Computed values

Compound	Space group	System	Theory	Remark	Result	experiment
Cs2CuMnCl6	I4/mmm	(100) surface, 3.6 Å film	r2SCAN+rVV10	-	electron affinity (EA) 5.02 eV	-
EuRu2As2	I4/mmm	-	HSE06 hybrid DFT	-	magnetization M 1.40 μ_B/atom	saturation moment per atom = 1.352 μB (polycrystal, 2 K, SQUID magnetometry in 10 kOe)
AlGaIn3Sb5(100) surface	Imm2	9.0 Å thin film	HSE06 hybrid DFT	-	ionization energy 4.94 eV	-
GaRh2Ta(110) surface	P4/mmm	6.1 Å thin film	r2SCAN meta-GGA	-	mean nearest-neighbour (NN) spacing 2.591 Å; slab thickness between the outermost nuclei 4.605 Å; shortest interatomic distance 2.526 Å	-
NbHf2Te6	C2/m	2D sheet, 2 ML	HISS	-	electron work function 4.86 eV	-
γ-manganese dioxide(001) surface	C2/m	19.6 Å thin film	r2SCAN meta-GGA	not the ground state	maximum spin magnetic moment on a single atom 2.684 μ_B	-
NbSi4C5	P3m1	neutral vacancy on the C sublattice (VC) (site 5 of 5), 70-atom host supercell, chemical potentials taken from the elemental phases	r2SCAN meta-GGA	-	E_form 4.42 eV	-
Co5Rh4(100) surface	I4/mmm	7.7 Å thin film	HISS	-	calculated bandgap 0.00 eV	-
YLaS2	R-3m	-	r2SCAN+SOC	-	electronic DOS in a window of about ±0.4 eV centered on the Fermi energy 0.474 states/eV per atom	-
Pd6YLa	P4/mmm	neutral vacancy on the Y sublattice (VY), 32-site supercell	r2SCAN meta-GGA	-	electronic DOS in a window of about ±0.4 eV centered on the Fermi energy 0.605 states/eV per atom	-
TaTi3C2As2	P3m1	-	DFT (PBEsol)	-	electronic DOS in a window of about ±0.4 eV centered on the Fermi energy 0.456 states/eV per atom	-
BiMgCs	P4/nmm	-	BLYP+D3(BJ)	-	electron effective mass 0.13 m0	-